First-principles data

intermetallic IrCu in #123 by DFT (PBEsol) => density 16.44 g/cm³, mean distance to the nearest neighbour 2.625 Å, lattice constant a 2.651 Å, lattice constant c 3.674 Å, mean distance from the Ir site to its 12 nearest neighbours 2.634 Å
B3 ZnO by DFT (PBEsol) => density 5.735 g/cm³, mean distance to the nearest neighbour 1.971 Å, lattice constant a 4.551 Å, mean distance from the O site to its 4 nearest neighbours 1.971 Å [observed: a = 4.47 Å (zinc-blende); ZnO (zincite, P63mc): density 5.6 g/cm³ (synthetic)]
SrCa2NBi in #123 by DFT (PBEsol) => density 5.292 g/cm³, mean distance to the nearest neighbour 2.670 Å, mean distance from Ca to its 2 nearest neighbours 2.442 Å, mean distance from Sr to its 2 nearest neighbours 2.570 Å
Al4AsN3 in #215 by DFT (PBEsol) => density 3.583 g/cm³, mean distance to the nearest neighbour 2.010 Å, lattice constant a 4.706 Å, mean distance from As to its 4 nearest neighbours 2.261 Å, mean distance from N to its 4 nearest neighbours 1.975 Å
SnSi3C4 in #215 by DFT (PBEsol) => density 4.505 g/cm³, mean distance to the nearest neighbour 1.939 Å, lattice constant a 4.523 Å, mean distance from Si to its 4 nearest neighbours 1.915 Å, mean distance from Sn to its 4 nearest neighbours 2.104 Å
pyrite-type PdAs2 by DFT (PBEsol) => density 7.893 g/cm³, mean distance to the nearest neighbour 2.460 Å, lattice constant a 5.997 Å, mean distance from the Pd site to its 6 nearest neighbours 2.501 Å [observed: density 7.935 g/cm³ (pyrite, 298 K), a = 5.979 Å (diffraction)]
CsCl-type RuAl, +0.8% strain applied along the [110] axis by DFT (PBEsol) => density 8.037 g/cm³, mean distance to the nearest neighbour 2.573 Å, shortest distance from Al to its first shell of neighbours 2.573 Å, longest distance from Al to its first shell of neighbours 2.588 Å, mean transverse strain -0.208 % [observed: unstrained RuAl (B2, Pm-3m): density 7.95 g/cm³]
cubic Na3SbSe4, (001) in-plane biaxial strain of +0.5% by DFT (r2SCAN) => density 3.983 g/cm³, mean distance to the nearest neighbour 2.713 Å, shortest distance from Sb to its first shell of neighbours 2.493 Å, longest distance from Sb to its first shell of neighbours 2.493 Å, strain normal to the (001) plane -0.418 %
platinum arsenide PtAs2 in #205 by DFT (PBEsol) => density 10.70 g/cm³, mean distance to the nearest neighbour 2.451 Å, lattice constant a 5.983 Å, mean distance from the As site to its 4 nearest neighbours 2.479 Å [observed: density 10.6 g/cm³ (sperrylite), a = 5.94 Å (sperrylite, pyrite type, X-ray diffraction)]
cadmium zinc oxide CdZn2O3 in #139 by DFT (PBEsol) => density 7.318 g/cm³, mean distance to the nearest neighbour 2.104 Å, lattice constant a 3.169 Å, lattice constant c 13.16 Å, mean distance from the Cd site to its 6 nearest neighbours 2.261 Å
rhombohedral GeSe by DFT (PBEsol) => density 5.753 g/cm³, mean distance to the nearest neighbour 2.661 Å, lattice constant a 3.917 Å, lattice constant c 9.877 Å, mean distance from the Se site to its 6 nearest neighbours 2.804 Å [observed: c = 10.01 Å (powder XRD); GeSe (orthorhombic, Pnma): density 5.6 g/cm³ (298 K)]
indium gallium nitride InGaN2 in #156 by DFT (PBEsol) => density 6.608 g/cm³, mean distance to the nearest neighbour 1.993 Å, lattice constant a 3.351 Å, lattice constant c 5.493 Å, mean distance from the Ga site to its 4 nearest neighbours 1.998 Å
ruthenium osmium silicide RuOs3Si4 in #229 by DFT (PBEsol) => density 12.91 g/cm³, mean distance to the nearest neighbour 2.539 Å, lattice constant a 5.864 Å, mean distance from Os to its 8 nearest neighbours 2.539 Å, mean distance from Ru to its 8 nearest neighbours 2.539 Å
NaCl-type CaS, (001) in-plane biaxial strain of +0.8% by DFT (PBEsol) => density 2.647 g/cm³, mean distance to the nearest neighbour 2.808 Å, shortest distance from S to its first shell of neighbours 2.808 Å, longest distance from S to its first shell of neighbours 2.838 Å, strain normal to the (001) plane -0.264 % [observed: unstrained CaS (oldhamite, Fm-3m): density 2.602 g/cm³ (at STP)]
D022 TaAl3 by DFT (PBEsol) => density 6.970 g/cm³, mean distance to the nearest neighbour 2.709 Å, lattice constant a 3.831 Å, lattice constant c 8.502 Å, mean distance from the Ta site to its 12 nearest neighbours 2.811 Å [observed: density 7.02 g/cm³ (298 K), a = 5.433 Å (D0_22, enlarged cell, a is sqrt2 times conventional)]
CrB-type BaPb by DFT (PBEsol) => density 7.159 g/cm³, mean distance to the nearest neighbour 3.368 Å, lattice constant a 5.296 Å, lattice constant b 12.63 Å, lattice constant c 4.778 Å, mean distance from the Pb site to its 2 nearest neighbours 3.101 Å [observed: a = 5.29, b = 12.6, c = 4.78 Å (on the paper's own axes)]
A15 Mo3Si in Pm-3n by DFT (PBEsol) => density 9.110 g/cm³, mean distance to the nearest neighbour 2.505 Å, lattice constant a 4.865 Å, mean distance from the Mo site to its 14 nearest neighbours 2.827 Å [observed: density 8.97 g/cm³ (A15, from lattice constants, X-ray), a = 4.89 Å (cubic)]
B2 MgAg in Pm-3m by DFT (PBEsol) => density 6.210 g/cm³, mean distance to the nearest neighbour 2.842 Å, lattice constant a 3.282 Å, mean distance from the Ag site to its 8 nearest neighbours 2.842 Å [observed: density 6.05 g/cm³ (beta', single crystal, 250 K), a = 3.23 Å (diffraction)]
half-Heusler MgPtSb in #216 by DFT (PBEsol) => density 9.169 g/cm³, mean distance to the nearest neighbour 2.717 Å, lattice constant a 6.275 Å, mean distance from the Pt site to its 8 nearest neighbours 2.717 Å [observed: a = 6.263 Å (filled zincblende type)]
Sc2O3 in P-3m1 by DFT (PBEsol) => density 4.215 g/cm³, mean distance to the nearest neighbour 2.097 Å, lattice constant a 3.362 Å, lattice constant c 5.550 Å, mean distance from the Sc site to its 7 nearest neighbours 2.205 Å [observed: Sc2O3 (cubic, Ia-3): density 3860 kg/m³, or 3.86 g/cm³]
spinel ZnIn2O4 in Fd-3m by DFT (PBEsol) => density 6.688 g/cm³, mean distance to the nearest neighbour 2.068 Å, lattice constant a 8.934 Å, mean distance from the In site to its 6 nearest neighbours 2.184 Å
CaGaGeH in P3m1 by DFT (PBEsol) => density 4.490 g/cm³, mean distance to the nearest neighbour 2.078 Å, lattice constant a 4.104 Å, lattice constant c 4.650 Å, mean distance from the Ca site to its 3 nearest neighbours 2.387 Å [observed: a = 4.151, c = 4.8 Å (diffraction)]
AlBAs2 in #160 by DFT (PBEsol) => density 4.286 g/cm³, mean distance to the nearest neighbour 2.180 Å, lattice constant a 3.678 Å, lattice constant c 18.62 Å, mean distance from the Al site to its 4 nearest neighbours 2.384 Å
AlGaN2 in R-3m by DFT (PBEsol) => density 5.856 g/cm³, mean distance to the nearest neighbour 2.054 Å, lattice constant a 2.924 Å, lattice constant c 14.33 Å, mean distance from the Al site to its 6 nearest neighbours 2.040 Å